First-principles data

With PBEsol, we obtain for Sn2NiAuPd (P3m1) (biaxially strained by +0.5% in the (10-10) plane) a cell volume per atom of 18.1 Å³/atom.
With r2SCAN+D3(BJ), we obtain for NaCsSe (P-6m2) a cell volume per atom of 35.3 Å³/atom. Experiment gives NaCsSe (P4/nmm) a volume of 33.56 Å³/atom (diffraction).
With MS1, we obtain for ScMgSe2 (P4/mmm) a cell volume per atom of 20.8 Å³/atom.
With r2SCAN+D3(BJ), we obtain for AlSH (P1) (remark: doubtful) a cell volume per atom of 19.0 Å³/atom.